- GeSi14C (space group P3m1), under uniaxial strain of +1.6% in the [11-20] direction: PET-OMat-S (machine-learned potential) volume 19.5 Å³/atom
- TaTiMo2 (space group Cmm2): PBEsol density of states within about 0.2 eV of the Fermi level 1.091 states/eV per atom, mean Fermi velocity 3.700 10⁵ m/s, Drude plasma energy (mean over directions) 6.137 eV, resistivity times mean free path, ρλ (mean over directions) 6.680 10⁻¹⁶ Ω m²
- ordered Ga0.5Al0.5P (space group P3m1), at p = 2 GPa: r²SCAN change in volume -2.121 %
- Zn2ScAl3O8 (space group R-3m), under biaxial strain of -0.8% in the (0001) plane: CHGNet 0.3.0 (machine-learned potential) energy relative to the unstrained cell 1.127 meV/atom, mean in-plane stress, positive in tension -2.246 GPa
- BaCaGa2Bi2 (space group P2/m): PBEsol lattice constant a 4.545 Å, lattice constant b 4.451 Å, lattice constant c 9.004 Å, density 6.704 g/cm³, mean distance to the nearest neighbour 2.881 Å, β of the conventional cell 92.01 °
- Ba2TiSnO6 (space group Pmm2), under biaxial strain of +1% in the (010) plane: PBEsol energy relative to the unstrained cell 1.991 meV/atom, mean in-plane stress, positive in tension 2.558 GPa
- KF (potassium fluoride) (space group Fm-3m): MACE-MPA-0 (machine-learned potential) volume 19.9 Å³/atom [expt.: volume 19.11 Å³/atom (diffraction)]
- ZrSn3S8 (space group R-3m): WC hole mass (harmonic mean over directions) 0.950 m_e
- Sn2CTe6 (space group C222): PBE density 4.178 g/cm³, mean distance to the nearest neighbour 2.496 Å, lattice constant a 7.177 Å, lattice constant b 14.41 Å, lattice constant c 7.803 Å, mean distance from the Te site to its first shell of neighbours 2.530 Å
- BrF3 (bromine trifluoride) (space group Cmc2_1), under uniaxial strain of +1% in the [001] direction: rev-vdW-DF2 computed smallest direct gap 2.239 eV
- CsCl-type HfPt: CHGNet 0.3.0 (machine-learned potential) volume 18.5 Å³/atom [expt.: volume 16.85 Å³/atom (diffraction)]
- KLiNb2O6 (space group C2), under biaxial strain of +2.4% in the (001) plane: r²SCAN lattice constant a 5.392 Å, lattice constant b 9.854 Å, lattice constant c 5.459 Å, density 3.756 g/cm³, mean distance to the nearest neighbour 2.017 Å, shortest distance from Nb to its first shell of neighbours 1.922 Å
- GaTe (gallium(II) telluride), nanosheet, biaxially strained in plane by -1.2%: LDA (remark: without LO-TO splitting) highest zone-center phonon 299 cm-1
- GeBi2S2Te2 (space group R3m): LDA computed band gap 0.00 eV
- Li2MgSn (space group P4/mmm): PBE+D3(BJ) (remark: without LO-TO splitting) highest zone-center phonon 373 cm-1
- Sn2S2SeTe (space group P3m1): r2SCAN+rVV10 computed band gap 0.00 eV
- Sr2CrVO6 (space group P4/mmm), P4/mmm ordering, 67% unlike pairs: PBE volume 11.5 Å³/atom
- HfSi6C7 (space group R3m): SevenNet-0+D3(BJ) (machine-learned potential) formation energy -0.27 eV/atom
- SrCaMn2Bi4 (space group P4mm), -2.4% uniaxial strain along [100]: PBEsol (remark: not the ground state) computed band gap 0.00 eV
- AgCu4Al5 (space group C2/m), under uniaxial strain of +1.2% in the [010] direction: PET-OMat-S (machine-learned potential) energy relative to the unstrained cell 0.851 meV/atom, uniaxial stress, positive in tension 1.554 GPa
- A15 V3Sb: MS2 (remark: doubtful: it includes the strain energy of another functional's geometry) formation energy -0.32 eV/atom
- rock salt scandium antimonide: SevenNet-0 (machine-learned potential) volume 25.9 Å³/atom [expt.: volume 25.14 Å³/atom (diffraction)]
- GeSi3O8 (space group C2), +3% biaxial strain in the (001) plane: rigid-ion Morse (force field) volume 15.9 Å³/atom
- Na2SiO3 (space group Cmc21), +1.2% biaxial strain in the (010) plane: PBEsol volume 13.1 Å³/atom [expt.: unstrained Na2SiO3 (Cmc21): volume 12.58 Å³/atom (diffraction)]